Calculated properties

orthorhombic InI in Cmcm, geometry optimized at the r²SCAN+rVV10 level; G0W0 from r2SCAN; calculated VBM–CBM gap: 1.92 eV
tetragonal Pb$_{2}$MnO$_{4}$ in P-42$_{1}$c, structure optimized with r2SCAN+U; B3LYP; calculated VBM–CBM gap: 2.98 eV
rock-salt LiCl, geometry optimized with r2SCAN; mTASK; calculated VBM–CBM gap: 10.61 eV; vs measured: band gap = 9.5 eV (NaCl structure, approximate value)
monoclinic Ti$_{3}$O$_{5}$(OH)$_{2}$ in C2/m, geometry optimized at the r²SCAN+rVV10 level; PBE0; calculated VBM–CBM gap: 5.55 eV; vs measured: Ti3O5(OH)2 (layered trititanate, C2/m): band gap = 3.65 eV (nanostructure, UV-vis diffuse reflectance)
Na2Ga2GeS6 in Fdd2; r2SCANh; calculated VBM–CBM gap: 3.93 eV; vs measured: band gap = 3.29 eV (orthorhombic)
thiospinel FeCr$_{2}$S$_{4}$; PBE0; calculated VBM–CBM gap: 2.48 eV
scheelite-type EuWO$_{4}$; HSE06; calculated VBM–CBM gap: 2.19 eV
Na3MoO4Cl in P4/nmm, on the r2SCAN structure; an optimally tuned hybrid with spin-orbit coupling; calculated VBM–CBM gap: 7.36 eV
monoclinic Pb$_{2}$VO$_{2}$(SeO$_{3}$)$_{2}$Cl in P2$_{1}$, geometry optimized with r2SCAN; HISS; calculated VBM–CBM gap: 2.90 eV; vs measured: Pb2VO2(SeO3)2Cl (monoclinic): band gap = 2.41 eV
monoclinic Cs$_{2}$ZnGe$_{3}$S$_{8}$ in P2$_{1}$/c, geometry optimized at the r²SCAN+rVV10 level; an optimally tuned hybrid with r2SCAN's spin-orbit coupling (remark: it relaxed far from the starting structure); calculated VBM–CBM gap: 4.09 eV; vs measured: Cs2ZnGe3S8 (phase not stated): band gap = 3.32 eV
tetragonal La$_{4}$InSbS$_{9}$ in P4$_{1}$2$_{1}$2; PBE0; calculated VBM–CBM gap: 3.91 eV; vs measured: optical gap = 2.07 eV
ZnIn2Te4 in I-4, on the r2SCAN+rVV10 structure; QSGW; calculated VBM–CBM gap: 2.17 eV; vs measured: band gap = 1.4 eV (indirect, photoconductivity)
scheelite-type SrMoO$_{4}$, geometry optimized with r2SCAN; r2SCAN0; calculated VBM–CBM gap: 6.31 eV
beta-Ag$_{8}$SnSe$_{6}$; optB88-vdW (remark: it relaxed far from the starting structure); calculated VBM–CBM gap: 0.00 eV; vs measured: band gap = 0.8 eV (powder, optical absorption)
monoclinic Zn$_{2}$MoO$_{4}$(SeO$_{3}$) in P2$_{1}$, geometry optimized with r2SCAN; PBE0; calculated VBM–CBM gap: 6.06 eV
lawrencite (FeCl$_{2}$); HSEsol; calculated VBM–CBM gap: 3.35 eV
rock-salt CaSe; r²SCAN; calculated VBM–CBM gap: 2.51 eV; vs measured: band gap = 3.85 eV (NaCl type, single crystal, 2 K, indirect, X conduction band to Gamma valence band)
monoclinic Re$_{4}$Si$_{7}$ in Cm; r2SCAN, corrected for spin-orbit coupling; calculated VBM–CBM gap: 0.00 eV; vs measured: ReSi1.75 (alloy, triclinic, P1): band gap = 0.15 eV (298 K, indirect, optical measurements)
rhombohedral CoCO$_{3}$ in R-3c; r²SCAN; calculated VBM–CBM gap: 1.44 eV
tetragonal ordered In$_{0.5}$Al$_{0.5}$P in I-42d; r2SCAN0; calculated VBM–CBM gap: 3.15 eV; vs measured: In0.5Al0.5P (alloy, F-43m): smallest direct gap = 2.61 eV (film, 6e+17 carriers per cm³, p-type cladding layer in laser structure, photoreflectance)
α′-NaV$_{2}$O$_{5}$; r2SCANh; calculated VBM–CBM gap: 1.45 eV; vs measured: optical gap = 0.9 eV (single crystal, 300 K, ellipsometry)
rhombohedral Cs$_{4}$PbBr$_{6}$, geometry optimized at the r²SCAN+rVV10 level; an optimally tuned hybrid with spin-orbit coupling; calculated VBM–CBM gap: 5.41 eV; vs measured: optical gap = 3.6 eV (powder, 295 K, diffuse reflectance)
FeV2O4 in Fd-3m; rVV10; calculated VBM–CBM gap: 0.00 eV
trigonal Pd$_{3}$P$_{2}$S$_{8}$ in P-3m1, geometry optimized at the r²SCAN+rVV10 level; HLE17; calculated VBM–CBM gap: 1.65 eV; vs measured: band gap = 2.12 eV